Calculated properties

Calculations on rhombohedral InMgSrZn (space group R3m, no. 160) with DFT-HSE06 yield an average DOS within approximately ±0.2 eV of the Fermi level of 0.454 states/eV per atom and an average electron speed at the Fermi level of 6.181 10⁵ m/s.

With rSCAN, we obtain for Mn2CoGa (space group F-43m) (+1.2% biaxial strain in the (001) plane) a volume per atom of 12.8 A^3/atom.

Calculations on monoclinic AgCNS (at 16 GPa) with DFT-PBEsol yield a lowest zone-centre optic mode frequency (negative when imaginary) of 19.98 cm-1, an average high-frequency dielectric constant of 7.621 and a directionally averaged long-wavelength refractive index of 2.761.

When HfSe2 (1T, P-3m1) at ambient pressure is measured, the smallest direct gap is 2.02 eV (reflectivity). Calculations on rhombohedral HfSe2 (space group R-3m, no. 166) (at 2 GPa) with sX-LDA yield a computed min. direct gap of 1.681 eV.

Calculations on hcp Ti (sheared by +4.5% between the [11-20] and [1-100] axes) with DFT (LDA) (remark: without LO-TO splitting) yield a highest optical phonon frequency at Γ of 207 cm-1.

With DD-r2SCANH, we obtain for NiSnF6 (space group R-3) a maximum atom-resolved spin moment of 1.861 μ_B.

With r2SCAN+rVV10, we obtain for tetragonal RhRuScZr (space group P4mm, no. 99) a volume per atom of 16.8 A^3/atom.

With HISS, we obtain for monoclinic Al2InN4Sc (space group C2/m, no. 12) a Debye temperature from elastic constants of 826.3 K.